Relaxed structures from a DFT study of interstitial Ru in MgAl2O4 (Fd-3m)

They can include metastable forms and reference structures, such as a clean host or a free molecule. Learned potentials proposed many of the starting structures, and made any amorphous part.

A periodic cell (Al24Mg12O48Ru, charge +2), relaxed in r2SCAN with forces of up to 0.24 eV/Å left:
85
Lattice="-8.0847 -4.0424 4.0424 -4.0424 4.0424 8.0847 -4.0424 8.0847 -4.0424" pbc="T T T"
Al -4.022 6.091 -2.028
O -5.921 6.191 -1.958
Al -6.021 8.114 -2.026
O -5.898 7.951 -0.154
O -9.963 3.977 -0.127
O -4.12 6.188 -0.128
Al -2.056 2.054 0.012
Al -8.065 4.031 -0.02
Al -5.994 6.049 -0.02
O -3.979 1.916 0.112
O -6.18 4.176 0.082
O -7.955 6.041 0.093
Ru -7.93 8.191 0.093
Mg -7.077 1.011 0.997
Mg -11.09 5.064 1.012
Mg -7.704 9.909 1.806
O -10.214 1.937 1.886
O -2.159 1.936 1.906
O -7.979 4.164 1.881
O -6.177 5.955 1.889
Al -10.101 0.015 2.015
O -3.954 0.124 1.992
Al -4.058 2.078 1.977
Al -6.073 4.06 1.996
O -8.184 -0.115 2.139
O -5.965 2.142 2.12
O -12.218 3.946 2.1
O -4.172 3.95 2.109
Al -8.066 6.037 2.056
O -9.968 6.184 2.127
Al -10.144 8.056 2.067
O -8.182 7.986 2.158
Mg -5.244 -1.194 2.852
Mg -9.086 3.037 3.023
Mg -5.085 7.116 2.985
O -8.198 -1.928 3.917
O -10.008 -0.103 3.922
O -4.178 2.165 3.919
O -5.972 3.937 3.914
O -8.177 6.183 3.935
O -9.968 7.978 3.937
Al -8.119 -0.014 4.039
Al -6.119 2.065 4.005
Al -12.099 4.063 4.046
Al -4.065 4.09 3.992
Al -10.092 6.058 4.049
O -7.954 10.015 4.008
O -10.186 4.158 4.145
O -11.986 5.964 4.143
Al -8.063 8.067 4.088
O -6.093 0.111 4.153
O -7.967 1.889 4.156
O -6.162 8.212 4.166
Mg -11.118 1.023 5.044
Mg -7.083 5.051 5.047
Mg -11.092 9.093 5.044
O -7.963 0.102 5.944
O -3.965 3.984 5.934
O -11.99 4.156 5.947
O -7.97 8.233 5.947
O -6.088 1.901 5.951
Al -10.102 4.044 6.049
O -10.196 5.953 5.951
Al -12.107 6.06 6.048
Al -14.111 8.071 6.032
Al -8.095 2.013 6.069
O -9.993 2.127 6.162
O -8.179 3.913 6.173
O -13.976 6.204 6.192
O -5.973 6.161 6.185
O -12.221 8.013 6.165
Mg -9.11 -1.036 7.089
Mg -9.101 7.096 7.055
Mg -5.219 3.143 7.2
Al -10.147 1.998 8.029
O -8.196 2.132 7.986
O -10.001 3.908 7.988
O -12.204 6.189 7.97
Al -8.129 4.054 8.068
Al -14.079 6.085 8.101
O -10.248 0.101 8.157
O -12.084 1.904 8.176
O -6.263 4.211 8.251
O -10.343 1.815 9.909
Al -12.192 2.008 10.079

A periodic cell (Al24Mg12O48Ru, charge +4, atomic moments summing to 1.9 μB), relaxed in r2SCAN with forces of up to 0.21 eV/Å left:
85
Lattice="-8.0847 -4.0424 4.0424 -4.0424 4.0424 8.0847 -4.0424 8.0847 -4.0424" pbc="T T T"
Al -4.032 6.088 -2.029
O -6.058 6.217 -1.898
O -9.965 3.962 -0.075
O -4.178 6.238 -0.121
O -6.143 8.009 -0.103
Al -2.053 2.035 -0.019
Al -8.082 3.979 0.042
Al -6.004 6.024 0.007
O -3.982 1.888 0.109
O -6.189 4.198 0.129
O -7.974 6.109 0.115
Mg -7.061 0.988 1.043
Mg -11.113 5.098 0.986
Mg -6.269 8.524 1.815
Al -1.973 0.057 1.944
O -10.218 1.906 1.901
O -2.184 1.914 1.889
O -7.964 4.189 1.912
O -6.18 6.071 1.909
O -3.964 0.116 2.014
Al -4.078 2.109 1.953
Al -6.062 4.062 2.044
O -8.175 7.981 2.012
O -8.226 -0.106 2.138
Al -10.114 0.009 2.05
O -5.98 2.168 2.135
Al -8.11 6.018 2.081
O -9.983 6.177 2.137
Mg -4.441 -1.815 2.242
O -12.262 3.966 2.15
O -4.17 3.964 2.158
Mg -9.093 3.025 3.02
Mg -4.945 6.954 3.161
O -8.235 -1.893 3.948
O -10.057 -0.103 3.939
O -4.209 2.048 3.893
O -8.164 6.2 3.93
O -9.914 7.941 3.881
Al -8.184 -0.014 4.033
Ru -4.14 0.077 4.036
Al -6.169 2.116 4.042
O -5.953 3.953 3.95
Al -12.039 4.082 4.015
Al -10.083 6.044 4.044
O -6.195 8.231 3.993
O -8 1.871 4.14
Al -4.034 4.035 4.092
Al -8.076 8.096 4.116
O -6.058 0.141 4.175
O -10.2 4.144 4.176
O -11.997 5.978 4.155
O -7.998 10.004 4.17
Mg -10.962 9.01 4.934
Mg -11.137 1.035 5.056
Mg -7.082 5.056 5.082
O -7.994 0.089 5.945
O -12.177 4.167 5.923
O -6.227 1.892 5.966
O -3.966 4.126 5.979
O -10.227 5.953 5.954
O -7.985 8.215 5.967
Al -6.144 -0.014 6.105
Al -8.124 2.002 6.056
Al -10.114 4.036 6.078
Al -12.09 6.14 6.07
O -10.012 2.123 6.2
O -8.209 3.895 6.161
O -5.978 6.199 6.167
O -13.97 6.264 6.211
O -12.201 8.152 6.209
Mg -9.148 -1.041 7.081
Mg -5.078 3.013 7.062
Mg -9.117 7.081 7.086
O -10.021 3.919 7.963
Al -8.119 4.063 8.002
O -12.199 6.187 7.976
Al -10.154 1.987 8.089
O -8.218 2.139 8.129
Al -14.137 6.132 8.121
O -10.233 0.081 8.208
O -6.233 4.146 8.189
O -12.002 1.853 8.259
O -10.273 1.878 10.007
Al -10.178 -0.012 10.116
Al -12.134 2.014 10.147

A periodic cell (Al24Mg12O48Ru), relaxed in r2SCAN with forces of up to 0.18 eV/Å left:
85
Lattice="-8.0847 -4.0424 4.0424 -4.0424 4.0424 8.0847 -4.0424 8.0847 -4.0424" pbc="T T T"
Al -2.021 4.04 -2.019
Al -4.045 6.048 -2.043
O -5.942 6.168 -1.939
O -5.902 7.95 -0.189
O -9.985 3.936 -0.086
O -4.137 6.167 -0.146
Al -2.003 2.004 -0.033
Al -8.074 4.049 0.005
O -6.166 4.164 0.045
Al -6.048 6.064 -0.036
O -3.909 1.906 0.093
O -7.978 5.96 0.126
Mg -6.774 9.181 0.918
Mg -7.072 1.011 1.033
Mg -11.15 5.016 0.97
O -2.077 1.876 1.838
O -6.085 5.902 1.849
O -3.906 0.112 1.887
O -10.242 1.922 1.902
Al -5.971 4.08 1.924
O -7.929 4.152 1.904
Al -1.997 -0.02 1.963
Al -3.989 2.04 1.996
Al -8.002 6.034 2.043
O -8.234 -0.103 2.1
O -5.922 2.212 2.05
O -12.216 3.908 2.103
O -4.084 3.96 2.065
O -7.582 7.861 2.231
O -10.034 5.952 2.281
Al -10.566 7.648 2.455
Mg -9.191 3.124 2.95
Mg -5.103 7.074 3.031
Mg -5.047 -0.922 3.078
O -6.339 0.345 3.821
O -3.886 2.237 3.825
O -5.919 4.002 3.823
O -8.165 -1.87 3.927
O -10.015 -0.122 3.911
Al -6.325 2.204 3.857
Al -8.149 0.047 3.981
Al -12.122 4.024 4.025
Al -3.999 4.068 4.011
O -8.167 6.119 3.972
O -8.177 1.969 4.099
Al -8.018 8.042 4.068
O -7.988 9.957 4.136
O -10.246 4.098 4.231
Al -10.035 5.921 4.204
O -12.04 5.962 4.153
O -10.043 7.813 4.152
O -6.119 8.203 4.225
Mg -11.085 1.049 5.013
Mg -7.026 4.986 5.088
Mg -11.148 9.118 5.099
Ru -5.046 0.707 5.401
O -6.359 2.286 5.721
O -8.117 0.108 5.961
Al -8.161 2.093 6.024
O -12.071 4.162 5.961
O -3.914 4.179 5.952
O -10.24 5.902 6.037
O -7.963 8.175 5.953
Al -10.17 4.016 6.14
Al -12.123 6.084 6.1
Al -14.137 8.126 6.097
O -10.031 2.141 6.212
O -8.275 3.984 6.185
O -13.992 6.233 6.213
O -5.939 6.155 6.17
O -12.231 7.993 6.202
Mg -5.048 2.99 6.994
Mg -9.25 -1.04 7.107
Mg -9.078 7.062 7.071
O -8.167 2.136 7.943
O -9.999 3.923 8.022
O -12.224 6.186 8.003
Al -10.095 2.04 8.124
Al -8.074 4.051 8.077
O -6.149 4.129 8.147
Al -14.135 6.058 8.098
O -10.171 0.174 8.237
O -12.007 1.929 8.193
O -10.194 1.948 10.033
Al -12.115 2.04 10.094

A periodic cell (Al24Mg12O48Ru, atomic moments summing to 1.8 μB), relaxed in r2SCAN with forces of up to 0.35 eV/Å left:
85
Lattice="-8.0847 -4.0424 4.0424 -4.0424 4.0424 8.0847 -4.0424 8.0847 -4.0424" pbc="T T T"
Al -4.043 6.052 -2.04
O -5.944 6.178 -1.938
O -5.906 7.964 -0.179
O -9.987 3.935 -0.093
O -4.14 6.171 -0.145
Al -2.005 2.012 -0.03
Al -8.075 4.053 0.003
O -6.169 4.173 0.036
Al -6.05 6.074 -0.034
O -3.912 1.908 0.092
O -7.985 5.976 0.127
Mg -7.077 1.01 1.036
Mg -11.135 5.023 0.975
Mg -6.82 9.149 0.957
O -2.081 1.881 1.841
O -6.075 5.907 1.845
O -3.904 0.117 1.884
O -10.24 1.929 1.905
O -7.927 4.147 1.898
Al -5.97 4.087 1.914
Al -1.998 -0.011 1.971
Al -3.991 2.042 1.99
O -5.921 2.22 2.035
Al -7.996 6.027 2.05
O -8.246 -0.109 2.087
O -12.216 3.917 2.101
O -4.083 3.959 2.062
O -10.009 5.953 2.283
O -7.62 7.825 2.266
Al -10.572 7.639 2.471
Mg -5.043 -0.958 3.022
Mg -9.18 3.118 2.959
Mg -5.097 7.071 3.035
O -6.338 0.306 3.756
Al -6.311 2.211 3.837
O -3.903 2.228 3.825
O -5.915 4.004 3.81
O -8.165 -1.877 3.928
O -10.012 -0.118 3.909
Al -8.141 0.036 3.972
Al -12.122 4.026 4.024
Al -4.001 4.067 4.006
O -8.156 6.102 3.989
O -8.148 1.963 4.104
O -12.019 5.967 4.147
Al -8.014 8.042 4.072
O -7.987 9.964 4.135
O -10.246 4.094 4.234
Al -10.012 5.914 4.21
O -10.015 7.812 4.159
O -6.111 8.205 4.223
Mg -11.084 1.05 5.011
Mg -7.018 4.965 5.097
Mg -11.134 9.114 5.096
Ru -5.088 0.73 5.407
O -6.36 2.359 5.752
O -3.914 4.178 5.946
O -8.117 0.107 5.961
Al -8.157 2.1 6.033
O -12.071 4.165 5.958
O -10.244 5.899 6.04
O -7.961 8.182 5.961
Al -10.173 4.013 6.145
Al -12.122 6.085 6.097
Al -6.067 8.082 6.063
O -10.031 2.138 6.21
O -8.29 3.993 6.19
O -5.942 6.15 6.174
O -13.994 6.225 6.206
O -12.233 7.996 6.197
Mg -5.036 3.037 7.033
Mg -9.248 -1.049 7.113
Mg -9.08 7.063 7.067
O -8.166 2.132 7.951
O -10.007 3.917 8.029
O -12.225 6.189 8.001
Al -10.094 2.032 8.115
Al -8.082 4.053 8.075
Al -14.135 6.056 8.099
O -10.175 0.165 8.232
O -12.006 1.924 8.19
O -6.159 4.143 8.159
O -10.203 1.932 10.017
Al -10.098 0.032 10.132
Al -12.121 2.038 10.09

A periodic cell (Al24Mg12O48Ru, charge -2), relaxed in r2SCAN with forces of up to 0.31 eV/Å left:
85
Lattice="-8.0847 -4.0424 4.0424 -4.0424 4.0424 8.0847 -4.0424 8.0847 -4.0424" pbc="T T T"
Al -4.04 6.054 -2.045
O -5.932 6.161 -1.946
O -5.888 7.947 -0.177
O -9.963 3.921 -0.063
O -4.124 6.165 -0.145
Al -1.993 1.977 -0.03
Al -8.028 4.013 0.029
Al -6.038 6.055 -0.042
O -3.888 1.911 0.125
O -6.108 4.154 0.061
O -7.916 5.872 0.071
Mg -11.126 5.046 0.968
Mg -6.814 9.106 1.015
Mg -7.019 0.989 1.258
O -2.029 1.867 1.826
O -6.08 5.947 1.837
O -3.881 0.108 1.885
O -10.243 1.914 1.923
Al -5.927 4.119 1.945
O -7.91 4.161 1.918
O -8.353 -0.171 2.021
Al -1.986 -0.018 1.963
Al -3.96 2.053 2.023
Al -8.041 6.082 2.001
O -5.842 2.308 2.06
O -12.196 3.913 2.108
O -4.01 3.997 2.078
O -10.029 5.904 2.338
Al -10.479 7.701 2.269
O -7.723 7.891 2.287
Mg -5.035 -1.006 3.045
Mg -9.204 3.162 2.96
Mg -5.098 7.046 3.086
O -6.466 0.375 3.347
O -3.694 2.249 3.821
O -5.842 4.049 3.796
O -8.173 -1.882 3.91
O -10.024 -0.14 3.898
Al -8.137 0.045 3.932
Al -6.329 2.237 3.969
Al -12.124 4.03 4.036
Al -3.949 4.055 4.01
O -8.159 6.091 4.025
O -10.014 7.863 4.032
O -8.212 1.977 4.116
Al -8.036 8.037 4.059
O -12.056 5.949 4.185
Al -10.037 5.947 4.192
O -6.148 8.194 4.218
O -7.98 9.968 4.154
O -10.271 4.1 4.272
Ru -5.074 0.508 4.888
Mg -11.036 1.066 5.004
Mg -11.133 9.095 5.07
Mg -7.018 4.82 5.154
O -6.542 2.735 5.767
O -8.129 0.145 5.964
Al -8.195 2.145 6.048
O -3.894 4.146 5.958
O -12.097 4.163 5.999
O -10.284 5.952 6.034
O -7.991 8.173 5.961
Al -12.134 6.079 6.122
Al -6.112 8.036 6.058
Al -14.13 8.11 6.112
O -10.06 2.17 6.248
Al -10.227 4.052 6.202
O -5.98 6.099 6.18
O -13.988 6.216 6.246
O -12.214 7.972 6.21
O -8.426 4.099 6.27
Mg -5.059 2.89 6.928
Mg -9.233 -1.048 7.121
Mg -9.062 7.021 7.088
O -8.186 2.159 7.978
O -10.052 3.931 8.101
Al -8.086 4.064 8.102
Al -14.125 6.044 8.128
O -12.196 6.16 8.057
O -11.992 1.906 8.207
Al -10.098 2.051 8.153
O -6.132 4.11 8.16
O -10.121 0.19 8.257
O -10.21 1.905 10.043
Al -12.144 2.007 10.09

A periodic cell (Al24Mg12O48Ru, charge -1, atomic moments summing to 0.9 μB), relaxed in r2SCAN with forces of up to 0.29 eV/Å left:
85
Lattice="-8.0847 -4.0424 4.0424 -4.0424 4.0424 8.0847 -4.0424 8.0847 -4.0424" pbc="T T T"
Al -4.011 6.056 -2.068
O -5.909 6.17 -1.984
O -4.104 6.161 -0.164
O -5.867 7.941 -0.211
Al -2.044 1.955 -0.076
O -9.963 3.968 -0.093
Al -6.043 6.088 -0.086
Al -8.055 4.077 -0.018
O -6.132 4.216 0.013
O -3.925 1.872 0.057
O -7.951 5.962 0.107
Mg -7.109 0.99 0.962
Mg -11.101 5.13 0.965
Mg -6.72 8.97 1.128
O -3.896 0.068 1.839
O -2.067 1.829 1.759
O -6.085 5.984 1.821
Al -1.971 -0.027 1.91
O -10.192 1.911 1.891
O -6.005 2.29 1.862
O -7.926 4.169 1.904
Al -5.955 4.157 1.867
Al -8.042 6.065 2.035
Al -3.985 1.963 2.05
O -12.167 3.92 2.075
O -4.099 3.917 2.106
O -8.175 -0.1 2.162
O -9.974 6.081 2.247
Al -10.427 7.91 2.197
O -7.925 7.866 2.24
Mg -9.17 3.097 2.973
Mg -5.049 -0.914 3.102
Mg -5.038 7.042 3.05
Al -6.428 2.354 3.614
O -3.358 2.261 3.834
O -5.956 4.09 3.792
O -8.284 -1.99 3.885
O -10.04 -0.14 3.89
Al -12.094 4.031 3.997
Al -3.954 4.018 4.05
O -8.165 6.119 3.985
O -9.984 7.875 4.005
Al -8.035 8.049 4.045
Al -8.179 -0.098 4.092
O -8.086 1.901 4.136
Al -10.06 6.006 4.109
O -7.935 9.969 4.129
O -10.222 4.128 4.188
O -12.022 5.946 4.159
O -6.091 8.208 4.175
O -6.42 -0.369 4.411
Ru -4.936 1.186 4.637
Mg -11.089 1.005 5.026
Mg -11.113 9.121 4.994
Mg -7.06 5.027 5.083
O -12.06 4.161 5.948
O -3.918 4.161 5.945
O -7.945 8.183 5.933
O -8.243 0.031 6.023
O -10.211 5.921 5.984
Al -8.181 1.958 6.126
O -8.212 3.887 6.147
Al -10.133 4.017 6.082
Al -12.096 6.098 6.071
O -5.952 6.18 6.12
O -10.056 2.143 6.191
O -13.962 6.239 6.221
O -12.192 8.011 6.176
O -6.402 1.672 6.316
Mg -5.035 2.894 6.941
Mg -9.069 7.066 7.056
Mg -9.348 -1.14 7.183
O -8.269 2.154 8.02
O -10.016 3.949 7.962
O -12.21 6.215 7.976
Al -10.116 2.066 8.142
Al -8.075 4.018 8.054
O -6.166 4.075 8.079
Al -14.119 6.087 8.087
O -12.003 1.924 8.216
O -10.13 0.243 8.263
Al -10.073 0.06 10.127
Al -12.124 2.013 10.113
O -10.224 1.971 10.061
Al -14.125 4.041 10.094

A periodic cell (Al24Mg12O48Ru, charge +1, atomic moments summing to 1 μB), relaxed in r2SCAN with forces of up to 0.28 eV/Å left:
85
Lattice="-8.0847 -4.0424 4.0424 -4.0424 4.0424 8.0847 -4.0424 8.0847 -4.0424" pbc="T T T"
Al -4.029 6.078 -2.038
O -5.931 6.18 -1.97
Al -6.03 8.116 -2.012
O -4.119 6.161 -0.15
O -5.847 7.922 -0.16
O -9.985 3.932 -0.132
Al -2.046 2.066 0.024
Al -8.067 3.997 -0.022
Al -6.035 6.032 -0.04
O -3.961 1.935 0.119
O -6.164 4.136 0.083
O -7.997 5.839 0.053
Ru -7.887 8.216 0.13
Mg -7.071 1.011 1.006
Mg -11.086 5.052 1
Mg -7.718 9.915 1.744
O -10.214 1.924 1.885
O -2.153 1.949 1.917
O -7.98 4.126 1.895
O -6.202 5.956 1.862
Al -10.096 0.014 2.016
O -3.951 0.139 1.955
Al -4.056 2.099 2.008
Al -6.083 4.061 1.988
Al -8.086 6.023 2.01
O -8.182 -0.108 2.145
O -5.968 2.15 2.12
O -12.211 3.931 2.08
O -4.183 3.999 2.084
O -9.98 6.177 2.118
Al -10.129 8.062 2.059
O -8.189 7.968 2.208
Mg -5.18 -1.196 2.913
Mg -9.085 3.022 3.028
Mg -5.104 7.109 2.966
O -8.19 -1.915 3.929
O -9.99 -0.093 3.927
O -4.212 2.324 3.899
O -6.006 3.993 3.901
O -8.196 6.163 3.933
O -9.985 7.966 3.942
Al -8.089 0.001 4.049
Al -6.098 2.093 4.007
Al -12.098 4.035 4.034
Al -4.086 4.139 3.976
Al -10.096 6.048 4.04
O -7.96 10.002 4.016
O -10.19 4.142 4.144
O -11.989 5.944 4.131
Al -8.07 8.048 4.078
O -6.123 0.127 4.161
O -7.96 1.91 4.174
O -6.163 8.197 4.165
Mg -11.107 1.035 5.035
Mg -11.106 9.08 5.047
Mg -7.093 5.068 5.06
O -11.989 4.142 5.942
O -10.201 5.943 5.946
O -7.97 8.216 5.94
O -7.961 0.118 5.964
O -6.078 1.92 5.961
O -3.964 4.032 5.952
Al -12.122 6.043 6.033
Al -14.114 8.076 6.036
Al -8.084 2.026 6.081
Al -10.1 4.044 6.055
O -12.229 7.965 6.14
O -9.986 2.135 6.171
O -8.176 3.926 6.189
O -13.993 6.193 6.182
O -5.964 6.172 6.193
Mg -9.11 -1.024 7.104
Mg -9.095 7.081 7.052
Mg -5.197 3.15 7.215
Al -10.133 2.017 8.048
O -8.19 2.141 7.994
O -9.997 3.921 7.988
O -12.214 6.161 7.96
Al -8.119 4.069 8.096
Al -14.096 6.067 8.09
O -10.245 0.131 8.164
O -12.074 1.939 8.184
O -6.245 4.227 8.252
O -10.313 1.843 9.936
Al -12.174 2.015 10.096

A periodic cell (Al24Mg12O48Ru, charge +3, atomic moments summing to 1 μB), relaxed in r2SCAN with forces of up to 0.19 eV/Å left:
85
Lattice="-8.0847 -4.0424 4.0424 -4.0424 4.0424 8.0847 -4.0424 8.0847 -4.0424" pbc="T T T"
Al -4.034 6.083 -2.035
O -6.053 6.203 -1.907
O -9.969 3.96 -0.078
O -4.174 6.218 -0.127
O -6.063 8.007 -0.126
Al -2.041 2.044 -0.022
Al -8.082 4.004 0.045
Al -6.011 6.033 0.004
O -3.968 1.908 0.096
O -6.183 4.198 0.129
O -7.976 6.076 0.131
Mg -7.06 0.997 1.042
Mg -11.113 5.096 0.987
Mg -6.32 8.524 1.778
O -3.947 0.136 1.947
Al -1.987 0.056 1.949
O -10.213 1.907 1.9
O -2.167 1.925 1.878
O -7.964 4.186 1.922
O -6.178 6.072 1.913
Al -10.106 0.009 2.045
Al -4.073 2.089 1.961
Al -6.061 4.059 2.045
O -8.22 -0.107 2.123
O -5.979 2.168 2.132
O -12.258 3.955 2.134
O -4.169 3.961 2.15
Al -8.114 6.028 2.083
O -8.208 7.974 2.083
O -9.993 6.161 2.15
Mg -4.453 -1.758 2.272
Mg -9.099 3.029 3.029
Mg -4.95 6.961 3.159
O -8.224 -1.897 3.94
O -10.031 -0.096 3.932
O -4.193 2.073 3.888
O -5.953 3.942 3.95
O -8.175 6.182 3.944
O -9.938 7.93 3.901
Al -8.13 -0.013 4.03
Ru -4.111 0.074 4.037
Al -6.148 2.082 4.047
Al -12.074 4.076 4.014
Al -10.095 6.041 4.047
O -6.193 8.23 4.002
O -7.998 1.886 4.148
Al -4.034 4.015 4.087
Al -8.087 8.09 4.092
O -6.117 0.134 4.204
O -10.22 4.139 4.181
O -12.008 5.975 4.161
O -7.995 10.004 4.166
Mg -10.987 9.014 4.936
Mg -11.128 1.024 5.05
Mg -7.081 5.046 5.084
O -12.173 4.167 5.933
O -8 0.101 5.963
O -6.232 1.907 5.982
O -3.961 4.126 5.979
O -10.235 5.951 5.961
O -7.979 8.212 5.956
Al -6.13 -0.009 6.097
Al -8.123 2.008 6.061
Al -10.121 4.035 6.08
Al -12.098 6.133 6.074
O -10.017 2.123 6.199
O -8.216 3.903 6.171
O -5.971 6.198 6.158
O -13.977 6.256 6.212
O -12.214 8.147 6.209
Mg -9.142 -1.038 7.08
Mg -5.074 3.017 7.064
Mg -9.114 7.087 7.078
O -10.031 3.923 7.962
Al -8.117 4.072 8.025
O -12.202 6.198 7.979
Al -10.154 1.989 8.086
O -8.226 2.143 8.128
Al -14.138 6.127 8.12
O -10.228 0.082 8.207
O -6.217 4.158 8.177
O -12.004 1.847 8.251
O -10.27 1.877 10.001
Al -10.171 -0.012 10.113
Al -12.132 2.013 10.14

A periodic cell (Al24Mg12O48Ru, charge +6, atomic moments summing to 1.9 μB), relaxed in r2SCAN with forces of up to 0.17 eV/Å left:
85
Lattice="-8.0847 -4.0424 4.0424 -4.0424 4.0424 8.0847 -4.0424 8.0847 -4.0424" pbc="T T T"
Al -2.04 4.065 -2.006
Al -4.015 6.107 -2.031
O -6.051 6.244 -1.894
O -9.944 3.918 -0.111
O -4.171 6.246 -0.123
O -6.177 8.01 -0.12
Al -2.078 2.064 0.005
Al -8.06 3.906 0.005
Al -5.967 5.99 0.021
O -4.003 1.894 0.131
O -6.194 4.171 0.092
O -7.991 6.138 0.063
Mg -7.039 0.962 1.041
Mg -11.072 5.076 0.971
O -10.241 1.937 1.892
O -2.205 1.926 1.935
O -7.963 4.141 1.87
O -6.192 5.953 1.877
O -8.124 8.009 1.939
Mg -7.697 9.963 1.887
Al -1.944 0.085 1.975
Al -4.066 2.123 1.95
Al -6.064 4.045 2.019
Mg -4.433 -1.873 2.149
O -4.005 0.081 2.097
O -12.253 3.966 2.136
Al -8.062 5.967 2.089
O -9.922 6.165 2.104
Al -10.184 8.006 2.064
O -8.223 -0.073 2.183
O -5.936 2.138 2.161
O -4.165 3.949 2.169
Mg -9.067 2.992 3.012
Mg -5.09 7.13 2.997
O -10.081 -0.096 3.945
O -5.934 3.92 3.946
O -8.125 6.197 3.908
O -9.869 7.927 3.851
O -8.241 -1.908 3.956
Ru -4.044 0.002 4.039
O -4.137 1.951 3.974
Al -6.161 2.101 4.017
Al -11.978 4.067 4.026
Al -4.069 4.187 4.033
Al -10.05 6.027 4.033
O -8.001 10.002 4
Al -8.235 -0.018 4.055
O -10.132 4.145 4.136
O -11.972 5.957 4.126
Al -8.035 8.055 4.143
O -5.953 0.079 4.158
O -7.957 1.846 4.163
O -6.192 8.216 4.164
Mg -10.909 8.956 4.955
Mg -11.146 1.056 5.069
Mg -7.056 5.063 5.055
O -7.959 0.083 5.946
O -6.076 1.847 5.931
O -3.958 3.965 5.931
O -11.991 4.123 5.899
O -10.192 5.953 5.919
Al -10.088 4.026 6.045
Al -12.099 6.002 6.033
O -8.032 8.264 5.967
Al -8.115 1.984 6.071
O -9.973 2.112 6.189
O -8.139 3.87 6.158
O -13.944 6.213 6.178
O -5.979 6.181 6.204
O -12.214 8.168 6.191
Mg -9.14 -1.027 7.11
Mg -9.114 7.069 7.069
Mg -5.262 3.177 7.168
O -12.175 6.129 7.944
Al -10.191 2.033 8.049
O -9.979 3.918 7.96
Al -8.136 4.079 7.982
O -8.17 2.131 8.122
Al -14.066 6.059 8.117
O -10.269 0.131 8.191
O -12.081 1.963 8.222
O -6.3 4.207 8.272
O -10.313 1.877 9.987
Al -10.107 0.003 10.104
Al -12.156 2.091 10.133

A periodic cell (Al24Mg12O48Ru, charge +5, atomic moments summing to 2.8 μB), relaxed in r2SCAN with forces of up to 0.35 eV/Å left:
85
Lattice="-8.0847 -4.0424 4.0424 -4.0424 4.0424 8.0847 -4.0424 8.0847 -4.0424" pbc="T T T"
Al -2.033 4.047 -1.985
Al -4.023 6.092 -2.025
O -6.066 6.228 -1.891
O -9.954 3.957 -0.074
O -4.181 6.251 -0.119
O -6.158 8.038 -0.097
Al -2.063 2.024 -0.022
Al -8.077 3.947 0.04
Al -6 6.036 0.002
O -3.995 1.869 0.11
O -6.193 4.211 0.133
O -7.987 6.179 0.095
Mg -11.103 5.099 0.98
Mg -7.055 0.974 1.054
Mg -6.219 8.507 1.834
Al -1.957 0.051 1.944
O -10.217 1.9 1.9
O -2.211 1.899 1.899
Al -4.081 2.126 1.926
O -7.96 4.195 1.903
O -6.189 6.089 1.9
O -8.166 8.029 1.948
Al -6.062 4.071 2.044
O -8.231 -0.11 2.15
O -3.995 0.094 2.086
Al -8.106 6.016 2.079
O -9.965 6.194 2.122
Mg -4.427 -1.87 2.21
O -5.963 2.163 2.155
O -12.258 3.971 2.151
O -4.17 3.959 2.172
Mg -9.096 3.024 3.011
Mg -4.939 6.956 3.166
O -10.08 -0.113 3.948
O -4.195 2.014 3.934
O -5.948 3.949 3.95
O -8.153 6.218 3.914
O -9.896 7.948 3.865
O -8.248 -1.9 3.958
Al -8.224 -0.022 4.037
Ru -4.144 0.112 4.039
Al -6.2 2.125 4.047
Al -12.014 4.089 4.01
Al -10.073 6.048 4.042
O -6.202 8.229 3.985
O -8.012 1.858 4.134
Al -4.036 4.07 4.1
O -11.985 5.983 4.149
Al -8.072 8.101 4.145
O -6.04 0.128 4.16
O -10.184 4.151 4.169
O -8 10.003 4.173
Mg -10.941 9.005 4.93
Mg -11.144 1.042 5.059
Mg -7.084 5.063 5.075
O -8.003 0.083 5.938
O -12.169 4.167 5.917
O -10.218 5.955 5.947
O -6.231 1.881 5.95
Al -8.138 1.996 6.05
O -3.972 4.118 5.979
O -7.989 8.218 5.979
Al -6.167 -0.014 6.109
O -8.205 3.886 6.143
Al -10.114 4.037 6.074
Al -12.082 6.142 6.066
O -10.015 2.122 6.202
O -5.983 6.195 6.171
O -13.964 6.261 6.208
O -12.187 8.152 6.214
Mg -9.156 -1.048 7.084
Mg -5.086 3.008 7.065
Mg -9.123 7.081 7.09
O -10.012 3.917 7.964
Al -8.123 4.053 7.967
O -12.19 6.169 7.978
Al -10.155 1.988 8.092
O -8.213 2.137 8.134
Al -14.135 6.127 8.12
O -10.24 0.077 8.209
O -6.252 4.136 8.2
O -12.001 1.865 8.268
O -10.274 1.873 10.013
Al -10.183 -0.02 10.118
Al -12.135 2.013 10.156
